Simulation summary

Calculations on As1 Ga4 N1 P2 (space group Amm2) with HSE06 hybrid DFT (remark: doubtful: it includes the strain energy of another functional's geometry) yield a ΔEf of -0.29 eV/atom.
Calculations on SrHg2Sn2 (space group I4/mmm) with HSE06 hybrid DFT yield a volume per atom of 28.5 Å³/atom.
With mBEEF, we obtain for C2 Nb3 (space group P4/mbm) a volume per atom of 11.9 Å³/atom.
With PBEsol+DMFT, we obtain for Cr1 Fe1 W2 (space group Fm-3m) a calculated band-gap energy of 0.00 eV.
Calculations on Ag2 Ba1 Ge1 S1 Se3 (space group P1) (under uniaxial strain of +1% in the [100] direction) with HSE06 hybrid DFT yield a calculated direct band gap of 1.423 eV, an E_strained − E_unstrained of 0.338 meV/atom and a uniaxial tensile stress (negative in compression) of 0.412 GPa.
In experiments on Al (Fm-3m), the plasma energy is 12.5 eV (Drude fit to optical data), the plasma energy is 12.5 eV (298 K, intraband Drude strength, optical), the plasma energy is 14.76 eV (Drude fit to measurements, epsilon infinity taken as 1) and the product of resistivity and mean free path is 7.6 10⁻¹⁶ Ω m² (single crystal, by Fuchs' model, residual resistivity against thickness). Calculations on hcp aluminum with BEEF-vdW yield a near-Fermi-level density of states (DOS, window half-width ≈ 0.2 eV) of 0.412 states/eV per atom, a ⟨vF⟩ of 14.96 10⁵ m/s, a directionally averaged bare plasma frequency of 12.68 eV, an intraband plasma frequency ωp (E ∥ ab) of 12.44 eV, a Drude ħω_p (c-axis component) of 13.16 eV and an orientationally averaged ρλ figure of merit of 4.801 10⁻¹⁶ Ω m².
Calculations on Ca3 Se1 Te2 (space group Immm) with HSE06 hybrid DFT yield a vt (polycrystal) of 2.599 km s⁻¹ and a ΘD (elastic) of 274.8 K.
With r2SCANh, we obtain for F4 Fe1 Li1 (space group Cmmm) (under uniaxial strain of -0.8% in the [100] direction) a net magnetization of 0.00 μB/atom.
Calculations on Ag1 C1 Mn1 Sc2 (space group P4/mmm) ([001] axis strained by +1.5%, remaining dimensions unchanged) with r2SCAN meta-GGA yield a net magnetization of 0.00 μB/atom.
Calculations on L12 titanium trialuminide (space group Pm-3m) ([110] axis strained by +1%, remaining dimensions unchanged) with HSE12s yield a near-Fermi-level density of states (DOS, window half-width ≈ 0.2 eV) of 0.501 states/eV per atom, a ⟨vF⟩ of 5.806 10⁵ m/s, an E_strained − E_unstrained of 0.986 meV/atom and a uniaxial tensile stress (negative in compression) of 2.082 GPa.
With r2SCAN+D4, we obtain for As2 Bi1 Mg4 O12 Sb1 (space group Amm2) an average electron effective mass of 0.82 m0.
With DFT (PBEsol), we obtain for Fe1 Ga2 (space group Fddd) a volume per atom of 12.7 Å³/atom.
With HSE06 hybrid DFT, we obtain for Al2 C1 Fe2 La2 (space group C2/m) (+1.6% (001) biaxial strain, out-of-plane dimension fixed) a softest optical mode frequency at q = 0 (negative if unstable) of 103.8 cm-1.
With r2SCAN+rVV10, we obtain for Cu2 O2 Pb1 Sr1 Te2 (space group P3m1) a density of 6.692 g/cc, an average nearest-neighbor distance ⟨dNN⟩ of 2.191 angstrom, a lattice constant a of 3.924 angstrom, a lattice parameter c of 13.20 angstrom and an average distance from the Te site to its 3 nearest neighbors of 2.555 angstrom.
Calculations on MgRuPb2O6 (space group C2/m) with PBEsol+DMFT yield a highest long-lived on-site d-electron moment in the paramagnetic (PM) phase of 1.190 Bohr magnetons and a largest equal-time local magnetic moment of any d shell of 1.977 Bohr magnetons.
Calculations on C1 Hf2 N2 Nb1 (space group Imm2) with HISS yield a near-Fermi-level density of states (DOS, window half-width ≈ 0.2 eV) of 0.236 states/eV per atom.